Task: estimate the PBEsol+SOC result for DySH (P-6m2).
Answer: net magnetic moment 1.6 μB per atom

Q: What does SevenNet-l3i5 (machine-learned potential) give for Ba2MnAl2O6 (R-3m)?
A: The elastic constant C11 is 169.4 GPa, the elastic constant C12 is 62.99 GPa, the elastic constant C13 is 24.37 GPa, the elastic constant C33 is 102.2 GPa and the elastic constant C44 is -3.70 GPa.

Task: estimate the rev-vdW-DF2 result for CaAl2Sb (P4/mmm).
Answer: volume 23 Å³ per atom

Task: estimate the LDA result for TiSn2PtSe8 (Cm).
Answer: density of states within about 0.4 eV of the Fermi level 0.310 states/eV per atom

Task: estimate the r2SCAN result for CrN (I4/mmm) (ε = -3% along [100], all other strain components zero).
Answer: calculated band gap 0.0 eV

Task: estimate the PET-OMat-S (machine-learned potential) result for Zr4Fe2IrRh (P4/mmm).
Answer: formation energy -0.5 eV per atom

Q: What does LDA give for H2Mn2O3 (P-3m1) (remark: not the ground state)?
A: The volume is 8 Å³ per atom.

Task: estimate the r²SCAN+D3(BJ) result for CuBi (Pmma) (-2% (001) biaxial strain).
Answer: volume 21 Å³ per atom

Task: estimate the r2SCAN result for YNi3B2 (P6/mmm) (on the lattice of YRh3B2).
Answer: mean distance to the nearest neighbour 2.356 Å and mean distance from the Ni site to its 4 nearest neighbours 2.205 Å

Q: What does HSE06+D3 give for C4H2N4S4 (C2/c)?
A: The lattice constant a is 9.727 Å, the lattice constant b is 4.920 Å, the lattice constant c is 17.91 Å, the density is 1.844 g/cm³, the mean distance to the nearest neighbour is 1.361 Å and the β of the conventional cell is 99.93 °.
In experiments on C4H2N4S4 (C2/c), a = 9.706, b = 4.898, c = 18.008 Å (single crystal, 291 K, single-crystal X-ray diffraction, on the paper's own axes).

Q: What does LDA give for ScInS2 (R3m) (pressure: 1 GPa) (remark: doubtful: the gap is so narrow that the bands may be crossed or inverted)?
A: The calculated smallest direct gap is 1.382 eV.

Task: estimate the PBEsol result for FeRh2Pt3 (P3m1).
Answer: volume 14 Å³ per atom